Calculated properties

Dy4GaSbS9 (space group Aea2)
functional: DFT-PBE
lattice constant a: 13.537 Å
lattice constant b: 13.873 Å
lattice constant c: 14.194 Å
experimental value: a = 13.476, b = 13.81, c = 14.011 Å (293 K, diffraction, on the paper's own axes)

CsOH (space group #36)
functional: BEEF-vdW, with its ensemble's spread
formation energy: -1.31 eV/atom
experimental value: CsOH (Cmcm): formation enthalpy = -1.41 eV/atom (298 K)

beta-FeSi2
functional: rev-vdW-DF2
formation energy: -0.44 eV/atom
experimental value: formation enthalpy = -81.6 kJ/mol, or -0.282 eV/atom (298 K)

cubic double perovskite WMgBa2O6
functional: r2SCAN+rVV10
remark: the highest of several
LO phonon at Γ: 713 cm⁻¹

B2 NiAl (space group Pm-3m)
functional: HSE06+D3
volume: 11.2 Å³/atom
experimental value: volume = 11.96 Å³/atom (diffraction)

LiBa4Ta3O12 (space group P63mc), on the r2SCAN+D4 structure
functional: DFT-r2SCAN
remark: of the electrons alone, at long wavelengths
refractive index: 2.08
birefringence: 0.0624

ferroelectric NaNO2
functional: revPBE+D3
isotropic shear modulus: 11.2 GPa
isotropic Young's modulus: 29.4 GPa
isotropic Poisson's ratio: 0.309
elastic constant C11: 30.7 GPa
elastic constant C12: 19.9 GPa
elastic constant C13: 9.5 GPa

zinc blende BeSe (space group #216), geometry optimized with r2SCAN
functional: QSGW with the vertex
calculated least direct gap: 6.08 eV
experimental value: smallest direct gap = 5.5 eV (zincblende, direct gap at zone centre)

Ni2SiO4 (space group Fd-3m)
functional: rev-vdW-DF2
formation energy: -1.63 eV/atom
experimental value: formation enthalpy = -1390 kJ/mol (powder, 298.15 K)

Nb4Ba5O15 (space group #164), geometry optimized with r2SCAN
functional: mTASK
calculated band gap: 3.89 eV
experimental value: band gap = 3.91 eV (powder, diffuse reflectance onset)

Co3O4 (space group #227)
functional: optB86b-vdW
lattice constant a: 8.050 Å
experimental value: a = 8.063 Å (spinel, calcined catalyst powder, 36.8 nm crystallites, XRD)

chalcocyanite (CuSO4)
functional: vdW-DF-cx
lattice constant a: 8.414 Å
lattice constant b: 6.644 Å
lattice constant c: 4.885 Å
experimental value: a = 8.39, b = 6.69, c = 4.83 Å (diffraction, on the paper's own axes)